DFT results

- HfSi2CGe2 (space group P3m1): PET-MAD-S 1.6 (machine-learned potential) volume 19.2 Å³/atom
- BaAl2ZrO6 (space group P21/m): GGA-PBEsol volume 13.9 Å³/atom
- 2H-SiC: PET-MAD-S 1.6 (machine-learned potential) volume 10.4 Å³/atom; vs measured: volume = 10.34 Å³/atom (diffraction)
- In6AlPAs6 (space group Cm), -1% (010) biaxial strain: GGA-PBEsol volume 26.6 Å³/atom
- B4Sb3P (space group P-43m): PET-OMAD-S (machine-learned potential) volume 16.0 Å³/atom
- HfZrO4 (space group P-4m2), +3% biaxial strain in the (100) plane: GGA-PBEsol volume 11.4 Å³/atom
- WTi2VO8 (space group C2/m): GGA-PBE volume 10.9 Å³/atom
- B2NP (space group P-6m2), at 4 GPa: r²SCAN+D3(BJ) volume 11.9 Å³/atom